At the r²SCAN level, monoclinic ordered Zr₀.₅Ti₀.₅Se₂ (P2/m, no. 10) (-1% (100) biaxial strain) shows a density of states within about 0.2 eV of the Fermi energy of 0.152 states/eV per atom. According to LDA, orthorhombic TaTi₂Al₆ (C222, no. 21) has a density of states within about 0.2 eV of the Fermi energy of 1.106 states/eV per atom. According to PBE+D3, CdIn (Pmmn) (-4.5% biaxial strain in the (001) plane) has a density of states within about 0.2 eV of the Fermi energy of 0.412 states/eV per atom. According to SCAN, CoIr2NiSi4 (Pm) (at 12 GPa) has a density of states within about 0.2 eV of the Fermi energy of 0.373 states/eV per atom. When Co (Fm-3m) is measured, the Young's modulus is 199.7 GPa (β (fcc), 298 K) and the C11 is 225 GPa (298 K). When Co (P63/mmc) is measured, the shear modulus is 75 GPa. At the RPBE level, face-centered cubic cobalt shows a density of states within about 0.2 eV of the Fermi energy of 1.180 states/eV per atom, a mean Fermi velocity ⟨vF⟩ of 3.714 10⁵ m/s, a spin polarization around the Fermi energy of -74.51 %, a GH of 84.64 GPa, an E_VRH of 220.2 GPa and a second-order elastic constant C11 of 240.6 GPa. According to r2SCAN+D3(BJ), trigonal NbMo₂S₃Se₃ (P3m1, no. 156) (+2.25% (0001) biaxial strain) has a density of states within about 0.2 eV of the Fermi energy of 0.293 states/eV per atom, a ΔE vs. the undeformed cell of 14.18 meV/atom and a mean biaxial stress (tension positive) of 5.237 GPa. According to revPBE, hexagonal InCo₂Sb (P6̄m2, no. 187) has a density of states within about 0.2 eV of the Fermi energy of 0.773 states/eV per atom, a mean Fermi velocity ⟨vF⟩ of 4.201 10⁵ m/s, a spin polarization around the Fermi energy of -31.41 % and a highest spin magnetic moment among all atomic sites of 0.902 μB. According to PBEsol, InAlBi2 (Amm2) has a density of states within about 0.2 eV of the Fermi energy of 0.361 states/eV per atom, a mean Fermi velocity ⟨vF⟩ of 9.644 10⁵ m/s, a GH of 24.82 GPa, an E_VRH of 64.21 GPa, a ν (Hill average) of 0.293 and a longitudinal wave speed cL in a polycrystal of 3.153 km/s.